| Crystal | Symmetry | System | Functional | Remark | Result | expt. |
|---|---|---|---|---|---|---|
| wolframite InTaO4 | P2/c | -0.5% biaxial strain in the (001) plane | PET-OMat-S (machine-learned potential) | - | E(ε) − E(0) 0.510 meV per atom; mean in-plane stress (negative in compression) -1.314 GPa | - |
| IrPd3 | Pm-3m | - | rMS-RPBEl | - | atomic volume 14.5 Å3/atom | - |
| Al2GaTe3 | C2/m | - | HSE06+D3 | - | calculated lowest direct bandgap 2.098 eV | - |
| CrRuIrGa | R3m | ε_[1-100] = -1%, uniaxial | HSEsol | doubtful: the result may have an error that comes from the set-up or the analysis | highest spin moment of any atom 2.629 Bohr magnetons | - |
| Sn4SeS3 | Pm | (010) biaxial strain, ε = -3.6% | hybrid DFT (HSE06) | - | calculated lowest direct bandgap 1.022 eV | SnS0.75Se0.25 (alloy, orthorhombic, Pnma): smallest direct gap = 1.2 eV (film, UV-Vis transmission) |
| Sr3CaO12 | C2 | +1.8% [010]/[001] shear strain | DFT (r2SCAN) | - | electron band mass 1.40 m0 | - |
| CF4 | Cmc2_1 | at 1 gigapascals | HSE06+D3 | - | calculated lowest direct bandgap 12.01 eV | - |
| SiGe3 | P3m1 | (0001) biaxial strain, ε = -1.5% | PET-MAD-S 1.6 (machine-learned potential) | - | atomic volume 21.6 Å3/atom | - |
| C12Cl8N4S2 | C2/m | - | rVV10 | - | formation energy per atom 0.19 eV/atom | - |
| Ta4AuHgC2 | P-6m2 | - | DFT (r2SCAN) | - | atomic volume 15.1 Å3/atom | - |
| NiCo5Ge3 | P63/mcm | - | DFT (LDA) | - | calculated VBM–CBM gap 0.00 eV | - |
| Li2ThBi2 | P-3m1 | at 1 gigapascals | SevenNet-0 (machine-learned potential) | - | atomic volume 28.3 Å3/atom | - |
| Pb2Hf7O16 | R-3 | - | PET-MAD-S 1.6 (machine-learned potential) | - | atomic volume 12.7 Å3/atom | - |
| D022 NbPd3 | I4/mmm | at 4 gigapascals | DFT (r2SCAN) | - | atomic volume 15.0 Å3/atom | NbPd3 (I4/mmm) at ambient pressure: volume = 14.90 Å³/atom (diffraction) |
| TiMo3 | R-3m | - | DFT (PBEsol) | - | density of states within about 0.2 eV of the Fermi energy 0.804 states/eV per atom; Fermi velocity averaged over the Fermi surface 5.325 10⁵ m/s | - |
| TiNiGe | P-6m2 | using the TiIrGe cell parameters | OFR2 | - | calculated VBM–CBM gap 0.00 eV | - |
| VFeCoNi | Pmmm | - | DFT (r2SCAN) | doubtful | density of states within about 0.2 eV of the Fermi energy 0.438 states/eV per atom; Fermi velocity averaged over the Fermi surface 3.473 10⁵ m/s; spin polarisation in the vicinity of the Fermi level -87.95 %; GH 110.6 GPa; Hill-averaged Young's modulus 276.2 GPa; highest spin moment of any atom 2.531 Bohr magnetons | - |
| EuCoRh4P2 | Immm | - | PET-OMat-S (machine-learned potential) | - | bulk elastic modulus 164 GPa | - |
| AlBi2Se4 | R-3m | using the InBi2Se4 cell parameters | HISS | - | density of states within about 0.2 eV of the Fermi energy 0.448 states/eV per atom | - |
| La3Ag2NiGa2Sn | Imm2 | - | r2SCAN+rVV10 | - | formation energy per atom -0.53 eV/atom | - |
| Zr2Rh | I4/mmm | - | RPA@r2SCAN | - | formation energy per atom -0.57 eV/atom | - |
| TaRuCo2 | P4/mmm | ε_[100] = -1.2%, uniaxial | DFT (r2SCAN) | - | density of states within about 0.2 eV of the Fermi energy 0.891 states/eV per atom; Fermi velocity averaged over the Fermi surface 3.470 10⁵ m/s; E(ε) − E(0) 1.208 meV per atom; tension-positive uniaxial stress -2.544 GPa | - |
| Ir7Co | Fm-3m | - | SevenNet-l3i5 (machine-learned potential) | - | lowest zone-center optical phonon frequency (negative if imaginary) 73.88 1/cm | - |
| PdAu2F5 | C2/m | - | SevenNet-l3i5 (machine-learned potential) | doubtful: it relaxed to a cell whose proportions differ from the given one's by over 8% | lowest zone-center optical phonon frequency (negative if imaginary) 26.00 1/cm | - |